{"compound": "NiPd2CoGe4", "space_group": "Pm", "method": "DFT-LDA", "cell volume per atom [Å3/atom]": 14.0}
{"compound": "Sn3As4", "space_group": "P6_3/m", "method": "DFT-LDA", "cell volume per atom [Å3/atom]": 30.6}
{"compound": "chalcopyrite copper indium diselenide", "system": "(001) in-plane biaxial strain of +3%", "expt.": "unstrained CuInSe2 (I-42d): volume 24.30 Å³/atom (293 K, diffraction)", "method": "DFT (PBEsol)", "cell volume per atom [Å3/atom]": 24.6}
{"compound": "WNbO4", "space_group": "P2_1/c", "system": "pressurized to 2 GPa", "method": "MACE-MPA-0 (machine-learned potential)", "cell volume per atom [Å3/atom]": 11.3}
{"compound": "CrHfN2", "space_group": "P-6m2", "method": "DFT (PBEsol)", "cell volume per atom [Å3/atom]": 9.9}
{"compound": "Li3SbO4 (lithium orthoantimonate)", "space_group": "I4/mmm", "system": "(001) in-plane biaxial strain of +0.8%", "expt.": "unstrained Li3SbO4 (P2/c): volume 9.49 Å³/atom (293 K, diffraction)", "method": "vdW-DF-cx", "cell volume per atom [Å3/atom]": 9.6}
{"compound": "Zn5MgO6", "space_group": "P3m1", "system": "-2% [1-100] uniaxial strain", "method": "DFT (PBEsol)", "cell volume per atom [Å3/atom]": 11.7}
{"compound": "Hg2SSe", "space_group": "P3m1", "system": "+1% [0001] uniaxial strain", "method": "r2SCAN meta-GGA", "cell volume per atom [Å3/atom]": 28.0}
{"compound": "Zr3HfSi4", "space_group": "Pmm2", "method": "PET-OMAD-S (machine-learned potential)", "cell volume per atom [Å3/atom]": 17.5}
{"compound": "Al2In2BiAs2Sb", "space_group": "Pmm2", "system": "-3% uniaxial strain along [010]", "method": "PET-OMat-S (machine-learned potential)", "cell volume per atom [Å3/atom]": 30.1}
{"compound": "MoPtSe4", "space_group": "P3m1", "method": "rev-vdW-DF2", "cell volume per atom [Å3/atom]": 21.4}
{"compound": "Ti3NbO8", "space_group": "Pmm2", "system": "(100) in-plane biaxial strain of +1.5%", "method": "r2SCAN meta-GGA", "cell volume per atom [Å3/atom]": 17.8}
{"compound": "GdPd2Al", "space_group": "Pnma", "method": "PBE+U", "cell volume per atom [Å3/atom]": 19.0}
{"compound": "GaScB2N4", "space_group": "P-42m", "method": "SevenNet-0 (machine-learned potential)", "cell volume per atom [Å3/atom]": 9.1}
{"compound": "NbC (niobium(IV) carbide)", "space_group": "P6_3/mmc", "system": "pressurized to 10 GPa", "expt.": "NbC (Fm-3m) at ambient pressure: volume 11.16 Å³/atom (diffraction)", "method": "PET-OMat-S (machine-learned potential)", "cell volume per atom [Å3/atom]": 12.9}
{"compound": "Zn7S4Se3", "space_group": "R3m", "system": "R3m-type order, 14% pairs of dissimilar atoms", "method": "Stillinger-Weber (force field)", "cell volume per atom [Å3/atom]": 21.1}
{"compound": "Cu2Ag2Co", "space_group": "R3m", "system": "(0001) in-plane biaxial strain of +0.5%", "method": "DFT (PBEsol)", "cell volume per atom [Å3/atom]": 13.5}
{"compound": "AgSrAs", "space_group": "P6_3/mmc", "expt.": "volume 24.55 Å³/atom (diffraction)", "method": "PET-OMat-S (machine-learned potential)", "cell volume per atom [Å3/atom]": 25.6}
{"compound": "AuCs2SbCl6", "space_group": "P4/mmm", "system": "pressurized to 3 GPa", "method": "DFT (PBEsol)", "cell volume per atom [Å3/atom]": 27.6}
{"compound": "Ta2AsP", "space_group": "Imm2", "system": "+2.25% [100] uniaxial strain", "method": "PET-MAD-S 1.6 (machine-learned potential)", "cell volume per atom [Å3/atom]": 16.7}
{"compound": "Al2GaInP4", "space_group": "R3m", "method": "DFT (PBEsol)", "cell volume per atom [Å3/atom]": 21.5}
{"compound": "ZnMgSi2N4", "space_group": "P2_1", "method": "PET-OMAD-S (machine-learned potential)", "cell volume per atom [Å3/atom]": 10.5}
{"compound": "V2Co", "space_group": "Fm-3m", "method": "r2SCAN meta-GGA", "cell volume per atom [Å3/atom]": 14.1}
{"compound": "HfGeO4 (hafnium germanate)", "space_group": "P-42_1m", "expt.": "HfGeO4 (I41/a): volume 10.34 Å³/atom (diffraction)", "method": "DFT (PBE)", "cell volume per atom [Å3/atom]": 11.3}